In experiments on BiO2 (C2/c), the volume is 13.98 Å³/atom (diffraction). We ran PET-OMat-S (machine-learned potential) on BiO₂ (C2/c) and found that its cell volume per atom is 14.9 Å³/atom.
When In₂Ga₂S₃Se (R3m) (biaxially strained by +1% in the (0001) plane) is calculated with HSE06+D3(BJ), the calculated energy gap is 1.50 eV.
We ran BEEF-vdW on V₄NiZn (P4/mmm) and found that its E_f is -0.05 eV atom⁻¹.
We ran r²SCAN on SrAgIn (Imm2) (-2.25% biaxial strain in the (001) plane) and found that its lowest zone-center optical phonon frequency (negative if imaginary) is 56.93 cm-1.
When NaCa2AsO (P4/mmm) is calculated with SOGGA (remark: without LO-TO splitting), the ω_max(Γ) is 456 cm-1.
When In2GaP3 (I-4m2) (-1.5% biaxial strain in the (001) plane) is calculated with r²SCAN, the strain perpendicular to the (001) plane is 1.471 %.
When ScPtPdZn (I4̄m2) is calculated with PBEsol, the Debye temperature from elastic constants is 307.2 K.
We ran HSE06 on tetrataenite (NiFe) (remark: doubtful: it relaxed to a cell whose proportions differ from the given one's by over 8%; without LO-TO splitting) and found that its ω_max(Γ) is 256 cm-1.
We ran PBEsol on Sc₄AsS₃ (I4/mmm) and found that its second-order elastic constant C33 is 255.4 GPa, its second-order elastic constant C44 is 39.26 GPa, its ν (Hill average) is 0.257, its polycrystalline longitudinal elastic wave velocity v_l is 6.729 km s⁻¹, its transverse sound velocity v_t of the polycrystalline aggregate is 3.847 km s⁻¹ and its Debye temperature from elastic constants is 487.7 K.
We ran SevenNet-0+D3(BJ) (machine-learned potential) on BeHg₃S₂Se₂ (Fmm2) (+2% biaxial (001) strain at constant perpendicular cell length) (remark: without LO-TO splitting) and found that its ω_max(Γ) is 484 cm-1.
When MgHg₂Zn₃Te₆ (P3m1) is calculated with vdW-DF3-opt1, the calculated energy gap is 0.21 eV.
We ran GFN1-xTB (tight binding) on W₃MoS₃Se₅ (P3m1) (biaxially strained by +2% in the (0001) plane) (remark: doubtful: it relaxed to a cell whose proportions differ from the given one's by over 8%) and found that its calculated smallest direct gap is 0.712 eV.
We ran rev-vdW-DF2 on Ba₂OsBiO₆ (R3̄) (uniaxially strained by -0.75% along [11̄00]) (remark: not the ground state) and found that its highest spin moment of any atom is 1.990 Bohr magnetons.
When Ti₃NbN₄ (Pmm2) is calculated with SevenNet-0 (machine-learned potential) (remark: without LO-TO splitting), the ω_max(Γ) is 629 cm-1.
When BaSrBiVO₆ (R3) (fixed BaSrBiSbO₆ cell) is calculated with LDA, the calculated smallest direct gap is 1.809 eV.
We ran PBEsol on ZnAl₂Se₄ (I4̄2m) (remark: without LO-TO splitting) and found that its ω_max(Γ) is 403 cm-1.
When CaBeGe (F4̄3m) is calculated with HSE06, the electron band mass is 0.36 m₀.
We ran r2SCAN+D4 on CdHgZn2Se4 (Cm) and found that its calculated energy gap is 0.78 eV.
When ScAsTe (P4/nmm) is calculated with PBEsol, the second-order elastic constant C33 is 118.8 GPa, the second-order elastic constant C44 is 36.26 GPa, the ν (Hill average) is 0.265, the polycrystalline longitudinal elastic wave velocity v_l is 4.660 km s⁻¹, the transverse sound velocity v_t of the polycrystalline aggregate is 2.636 km s⁻¹ and the Debye temperature from elastic constants is 314.6 K.
When LiCa4B3N6 (Im-3m) is measured, the volume is 12.86 Å³/atom (diffraction). We ran r²SCAN on LiCa4B3N6 (Im-3m) and found that its cell volume per atom is 12.8 Å³/atom.
We ran MACE-MPA-0 (machine-learned potential) on MgPt2Cd (I4/mmm) and found that its second-order elastic constant C44 is 70.89 GPa, its ν (Hill average) is 0.316, its polycrystalline longitudinal elastic wave velocity v_l is 3.957 km s⁻¹, its transverse sound velocity v_t of the polycrystalline aggregate is 2.052 km s⁻¹ and its Debye temperature from elastic constants is 267.1 K.
When SrCdZn₂Si₂ (P3̄m1) is calculated with PBEsol, the lowest zone-center optical phonon frequency (negative if imaginary) is 58.32 cm-1, the phonon contribution to the basal-plane electrical resistivity at room temperature is 40.61 micro-ohm cm, the phonon-limited resistivity along the c axis at room temperature is 66.36 micro-ohm cm, the EPC constant λ is 0.406 and the electronic mean free path at room temperature is 6.964 nm.
When Zn₄S₂SeTe (Pm) (uniaxially strained by -1.6% along [100]) is calculated with r²SCAN, the calculated energy gap is 1.52 eV.
When MgZnIn (F4̄3m) (fixed MgAuIn cell) is calculated with HSE06, the calculated energy gap is 0.00 eV.